Q: What does PET-OMat-S+D3(BJ) (machine-learned potential) give for MgCdSn2As4 (I-4) (remark: without LO-TO splitting)?
A: The highest-frequency Γ mode without LO–TO splitting is 291 1/cm.

Q: What does DFT-r2SCAN give for trigonal GaInN$_{2}$ (P3m1, No. 156) (remark: without LO-TO splitting)?
A: The highest-frequency Γ mode without LO–TO splitting is 661 1/cm.

Q: What does MACE-MPA-0 (machine-learned potential) give for cubic SnZr$_{3}$Ba$_{4}$O$_{12}$ (Im$\bar{3}$m, No. 229) (remark: without LO-TO splitting)?
A: The highest-frequency Γ mode without LO–TO splitting is 717 1/cm.

Q: What does DFT-PBEsol give for cubic ZnEr (Pm$\bar{3}$m, No. 221) (on the lattice of LaZn) (remark: without LO-TO splitting)?
A: The highest-frequency Γ mode without LO–TO splitting is 106 1/cm.

Q: What does DFT-r2SCAN give for tetragonal TiScN$_{2}$ (P4/mmm, No. 123) (at 10 GPa) (remark: without LO-TO splitting)?
A: The highest-frequency Γ mode without LO–TO splitting is 636 1/cm.

Q: What does DFT-PBE give for monoclinic Zr$_{2}$HfN$_{3}$ (P2/m, No. 10) (remark: without LO-TO splitting)?
A: The highest-frequency Γ mode without LO–TO splitting is 505 1/cm.

Task: estimate the PBE+D3(BJ) result for Se (P3121) (+4.5% biaxial strain in the (0001) plane, other dimensions held) (remark: without LO-TO splitting).
Answer: highest-frequency Γ mode without LO–TO splitting 207 1/cm
When unstrained Se (trigonal, P3121) is measured, the highest zone-centre phonon is 237 cm⁻¹ (A1 Raman).

Q: What does rev-vdW-DF2 give for rhombohedral C (R$\bar{3}$m, No. 166) (remark: without LO-TO splitting)?
A: The highest-frequency Γ mode without LO–TO splitting is 1577 1/cm.
As measured, C (diamond, Fd-3m) has a highest zone-centre phonon of 1332.3 cm⁻¹ (triply degenerate, only first-order mode, Raman).

Task: estimate the SevenNet-l3i5 (machine-learned potential) result for In4HfZrSi2O14 (Cm) (remark: without LO-TO splitting).
Answer: highest-frequency Γ mode without LO–TO splitting 990 1/cm

Q: What does DFT-PBEsol give for cubic V$_{2}$Co (Fm$\bar{3}$m, No. 225) (remark: without LO-TO splitting)?
A: The highest-frequency Γ mode without LO–TO splitting is 247 1/cm.

Task: estimate the PBE+D3(BJ) result for InAlS3 (Cm) (-2% uniaxial strain along [010]) (remark: without LO-TO splitting).
Answer: highest-frequency Γ mode without LO–TO splitting 412 1/cm

Q: What does SevenNet-l3i5 (machine-learned potential) give for NaTl-type ZnLi (remark: without LO-TO splitting)?
A: The highest-frequency Γ mode without LO–TO splitting is 388 1/cm.

Task: estimate the PET-OMat-S+D3(BJ) (machine-learned potential) result for trigonal Bi$_{5}$SbSe$_{2}$Te$_{7}$ (P3m1, No. 156) (remark: without LO-TO splitting).
Answer: highest-frequency Γ mode without LO–TO splitting 165 1/cm

Q: What does DFT-PBEsol give for hexagonal SrO (P6$_{3}$/mmc, No. 194) (on the lattice of BaO) (remark: without LO-TO splitting)?
A: The highest-frequency Γ mode without LO–TO splitting is 378 1/cm.
In the lab, unstrained SrO (Fm-3m) shows a highest zone-centre phonon of 227 cm⁻¹ (infrared dielectric response).

Q: What does revPBE give for 4H-SiC (P6$_{3}$mc, No. 186) (-2.4% uniaxial strain along [0001]) (remark: without LO-TO splitting)?
A: The highest-frequency Γ mode without LO–TO splitting is 936 1/cm.
When unstrained SiC (3-layer polytype, F-43m) is measured, the highest zone-centre phonon is 795 cm⁻¹ (Raman).

Task: estimate the SevenNet-0 (machine-learned potential) result for CoMgF4 (Cmmm) (remark: without LO-TO splitting).
Answer: highest-frequency Γ mode without LO–TO splitting 420 1/cm